Computed values

compound	space group	method	volume [Å³/atom]	lab value
Cs2TlCl6	Fm-3m	r²SCAN+rVV10	30.0	-
Mo1 Se4 Ta1	Pm, no. 6	r²SCAN+rVV10	21.2	-
MnH2	Fm-3m	r²SCANh	6.9	-
Ta2Ni3Ir2Pt	Amm2	r2SCAN	13.7	-
ZrNi2Si2	I4/mmm	PBE	13.8	volume 13.61 Å³/atom (diffraction)
Ni2In-type MnNiSi	-	r2SCAN	11.9	-
MnSbF8	Cc	r²SCAN+U+rVV10	16.7	-
Cr1 Nb2 O6	Cmc21, no. 36	r²SCAN+U	11.7	-
NaYRuH6	F-43m	r2SCAN	9.5	-
diopside (calcium magnesium disilicate)	C2/c, no. 15	r2SCAN	11.0	volume 10.98 Å³/atom (diffraction)
Cu4 Si4 Ti3	Immm, no. 71	r2SCAN	13.5	-
La1 O1 Se1 Tl1	R-3m, no. 166	r²SCAN+rVV10	24.9	-
Cr3 O8	P-1, no. 2	r2SCAN	13.7	-
Mg(ClO4)2 (anhydrous magnesium perchlorate)	P-3, no. 147	vdW-DF-cx	13.8	Mg(ClO4)2 (P21/c): volume 12.82 Å³/atom (296 K, diffraction)
Ag1 C2 N2 Na1	C2/c, no. 15	HSE06	18.6	volume 17.61 Å³/atom (diffraction)
C6 La1	P63/mmc, no. 194	r2SCAN	11.1	-
Co4 Pt1	Pnma, no. 62	PBE	12.0	-
Ba1 In4 Ir1	Pmma, no. 51	r2SCAN	25.6	volume 25.03 Å³/atom (273 K, diffraction)
MnCu4In	F-43m	r2SCAN	13.8	-
Cr1 Li1 O4 Sn1	Imma, no. 74	r2SCAN	11.2	-
Cr1 Mn1 O6 W1	P42nm, no. 102	r²SCAN+U	10.6	-
Bi1 K1 Te2	R-3m, no. 166	HSE06	36.9	-
Na2SiO3 (disodium metasilicate)	Cmc21, no. 36	r²SCAN0	12.5	volume 12.58 Å³/atom (diffraction)
Y4Mg3Co2	P2/m	r2SCAN	24.3	-